crystal; space group; system; method; result; observed
Rb3In2Sb3; Cmcm, orthorhombic; -; r2SCAN; "density 4.65 g/cc; decomposition energy (negative if stable) 27 meV/atom; atomization energy per atom 2.34 eV atom⁻¹"; -
ScAgPo2; P3m1, trigonal; -; HSE06; "theoretical smallest direct band-gap energy Eg,dir 1.20 eV; theoretical Eg^SOC 0.12 eV"; -
Pd5SnSe2; I4/mmm; -; r2SCAN+rVV10; compression modulus 62 GPa; -
AgNb2Te4; Pm, monoclinic; -; r2SCAN+rVV10; formation energy -0.45 eV atom⁻¹; -
Cr3Si-type V3Pt; -; -; r2SCAN; mean atomic volume 13.8 Å³ per atom; volume = 13.95 Å³/atom (diffraction)
wurtzite magnesium selenide; P63mc, hexagonal; -; HSE06+D3; total magnetic moment per atom 0.00 μB/atom; -
ZrSnO4; P2/c, monoclinic; -; r2SCAN; formation energy -2.77 eV atom⁻¹; -
Sc2OsRh; Fm-3m, cubic; (110) face; r2SCAN; WF 4.14 eV; -